We ran MACE-MPA-0+D3(BJ) (machine-learned potential) on rock-salt BaSe and found that its average volume per atom is 36 Å3/atom. In the lab, it shows a volume of 35.94 Å³/atom (diffraction).

We ran WC on La2CrO6 [I-42m] (-0.5% biaxial strain in the (001) plane) and found that its average volume per atom is 16 Å3/atom. In the lab, unstrained La2CrO6 (C2/c) shows a volume of 14.26 Å³/atom (diffraction).

When NbSiC2 [P3m1, #156] is calculated with PET-OMat-S (machine-learned potential), the average volume per atom is 12 Å3/atom.

When Hf3VO8 (hafnium vanadium oxide) [Amm2, #38] is calculated with LDA, the average volume per atom is 10 Å3/atom.

When TiRe intermetallic [Cmmm, #65] is calculated with PET-MAD-S 1.6 (machine-learned potential), the average volume per atom is 15 Å3/atom. In experiments on TiRe (Pm-3m), the volume is 14.95 Å³/atom (diffraction).

We ran PBE on ordered Co2Si0.75Ge0.25 [Pm, #6] ((001) in-plane biaxial strain of +0.5%) and found that its average volume per atom is 11 Å3/atom.

We ran PBE on MoGeSi [I4mm, #107] and found that its average volume per atom is 14 Å3/atom.

We ran LDA on In4TeSe2S [Fmm2, #42] ((001) in-plane biaxial strain of -3%) and found that its average volume per atom is 25 Å3/atom.

When ordered TiSi0.5Ge0.5 [Pmmm, #47] is calculated with PBEsol, the average volume per atom is 15 Å3/atom.

We ran rigid-ion Morse (force field) on BaSrTi2O6 (barium strontium titanium oxide) [Pm, #6] (+2.25% [010] uniaxial strain) (remark: doubtful) and found that its average volume per atom is 13 Å3/atom.

When NbZrSi2O8 [Amm2] (at 1.5 GPa) is calculated with PBEsol, the average volume per atom is 11 Å3/atom.

We ran PBEsol on In2GaAlO6 (indium gallium aluminum oxide) [P-6m2, #187] and found that its average volume per atom is 11 Å3/atom.

When Ge2Au2Te5 [P-3m1, #164] (P-3m1 ordered phase, 29% dissimilar pairs) is calculated with PBEsol, the average volume per atom is 25 Å3/atom.

We ran PBEsol on In6S7 (indium sulfide) [P21/m, #11] and found that its average volume per atom is 23 Å3/atom. Measurements on In6S7 (P21/m) find a volume of 22.86 Å³/atom (diffraction).

When Pb3HfTi2O9 (lead hafnium titanium oxide) [Cmmm, #65] (at a pressure of 2 GPa) is calculated with r2SCAN, the average volume per atom is 13 Å3/atom.

We ran PBEsol on ordered Sc0.5In0.5N [R-3m, #166] (at a pressure of 4 GPa) and found that its average volume per atom is 12 Å3/atom.

We ran LDA on ordered SnS1.75Te0.25 [R3m, #160] ((0001) in-plane biaxial strain of +1%) and found that its average volume per atom is 24 Å3/atom.

When Ta2WMoC4 (tantalum tungsten molybdenum carbide) [Amm2, #38] ((010) in-plane biaxial strain of -3%) is calculated with r2SCAN, the average volume per atom is 10 Å3/atom.

When Te-I (+2% [1-100] uniaxial strain) is calculated with PBE+D3(BJ), the average volume per atom is 32 Å3/atom. Experimentally, unstrained Te (P3121) has a volume of 33.94 Å³/atom (diffraction).

We ran LDA on Sr3FeN3 (strontium iron nitride) [P63/m, #176] and found that its average volume per atom is 18 Å3/atom.

We ran PET-OMat-S (machine-learned potential) on LiNd2AgP4 (lithium neodymium silver phosphide) [P-4m2, #115] and found that its average volume per atom is 19 Å3/atom.

We ran r2SCAN on Ni3Cu3Sn2 intermetallic [R-3m, #166] and found that its average volume per atom is 13 Å3/atom.

When Y2Ga3N5 [R-3m] is calculated with PBEsol, the average volume per atom is 11 Å3/atom.

When Al5P4As [I-4] (-3% biaxial strain in the (001) plane) is calculated with GFN1-xTB (tight binding), the average volume per atom is 21 Å3/atom.

We ran PBE on hexagonal diamond Si [P63/mmc, #194] ((10-10) in-plane biaxial strain of -1%) and found that its average volume per atom is 20 Å3/atom. In experiments on unstrained Si (Fd-3m), the volume is 20.02 Å³/atom (298 K, diffraction).

We ran GFN1-xTB (tight binding) on LiPd7 intermetallic [Fm-3m, #225] and found that its average volume per atom is 15 Å3/atom.

When La2MnVO6 (lanthanum manganese vanadium oxide) [Fm-3m, #225] is calculated with PET-OMat-S (machine-learned potential) (remark: not the ground state), the average volume per atom is 13 Å3/atom.

We ran MACE-MPA-0 (machine-learned potential) on ordered AuIn0.5Al1.5 [Fmm2, #42] and found that its average volume per atom is 19 Å3/atom.

When CsNa2CuS2 [P4mm] is calculated with LDA, the average volume per atom is 26 Å3/atom.

We ran SevenNet-l3i5+D3(BJ) (machine-learned potential) on CaTiO3 (calcium titanium oxide) [P4mm, #99] and found that its average volume per atom is 12 Å3/atom. Experiment gives CaTiO3 (Pnma) a volume of 11.17 Å³/atom (diffraction).

We ran LDA on tetradymite-type Sb2SeTe2 (-1.5% [11-20] uniaxial strain) and found that its average volume per atom is 29 Å3/atom. As measured, unstrained Sb2SeTe2 (R-3m) has a volume of 30.32 Å³/atom (302 K, diffraction).

When ordered Si2.5Ge0.5N4 [Cc, #9] (-2.4% [100] uniaxial strain) is calculated with GFN1-xTB (tight binding), the average volume per atom is 12 Å3/atom.